Calculated properties

Q: What does r²SCAN give for Ga3Co4Zr (R-3m)?
A: The slope of ln(magnetic moment) vs. ln(volume) is 2.33 and the B is 160 GPa.

Q: What does r²SCAN give for Yb4As3 (I-43d)?
A: The Yb–As nearest-neighbor distance is 2.89 Å.

Q: What does r²SCAN give for NaCuSc2Se4 (Cmcm)?
A: The volume is 21.7 Å^3/atom.

Task: estimate the HSE result for spinel mercury thiochromite.
Answer: theoretical smallest direct band-gap energy E_g,dir 1.17 eV and bandgap calculated with spin–orbit coupling (SOC) 0.98 eV
As measured, HgCr2S4 (Fd-3m) has an optical gap of 1.4 eV (optical absorption edge).